Simulation summary

At the PBE0 level, Cr2GaC in P63/mmc shows a V/N of 12.1 Å3/atom.

According to revTPSS, Ba₃Ho₂P₄S₁₆ in Pbcn, No. 60 has a V/N of 25.1 Å3/atom. Experimentally, it has a volume of 24.58 Å³/atom (293 K, diffraction).

At the rVV10 level, La₃CuO₂S₃ in Pnma, No. 62 shows a V/N of 19.8 Å3/atom. In experiments on it, the volume is 19.20 Å³/atom (diffraction).

At the RPBE level, pseudowollastonite-type strontium metasilicate shows a V/N of 15.9 Å3/atom. When it is measured, the volume is 14.92 Å³/atom (293 K, diffraction).

At the DFT (LDA) level, covellite copper monosulfide shows a V/N of 15.8 Å3/atom. When CuS (P63/mmc) is measured, the volume is 17.01 Å³/atom (diffraction).

According to optB88-vdW, zinc-blende boron phosphide in F-43m, No. 216 has a V/N of 11.8 Å3/atom. Experiment gives BP (F-43m) a volume of 11.68 Å³/atom (diffraction).

According to AM05, YbP in Fm-3m has a V/N of 21.0 Å3/atom. When YbP (Fm-3m) is measured, the volume is 21.39 Å³/atom (diffraction).

At the r2SCAN+D4 level, V₆O₁₃ (hexavanadium tridecaoxide) in C2/m, No. 12 shows a V/N of 11.3 Å3/atom. In the lab, it shows a volume of 11.49 Å³/atom (diffraction).

According to DFT-HSE06, beta-potassium hexafluoroaluminate has a V/N of 15.5 Å3/atom.

At the vdW-DF3-opt2 level, Na2MnGe2Se6 in I4/mcm shows a V/N of 25.6 Å3/atom. As measured, it has a volume of 26.19 Å³/atom (153 K, diffraction).

At the vdW-DF-cx level, ZrSiO4 in I41/amd shows a V/N of 11.0 Å3/atom. Experiment gives it a volume of 10.91 Å³/atom (diffraction).

At the vdW-DF-cx level, Zr₂Co in I4/mcm, No. 140 shows a V/N of 17.7 Å3/atom. Measurements on it find a volume of 18.62 Å³/atom (diffraction).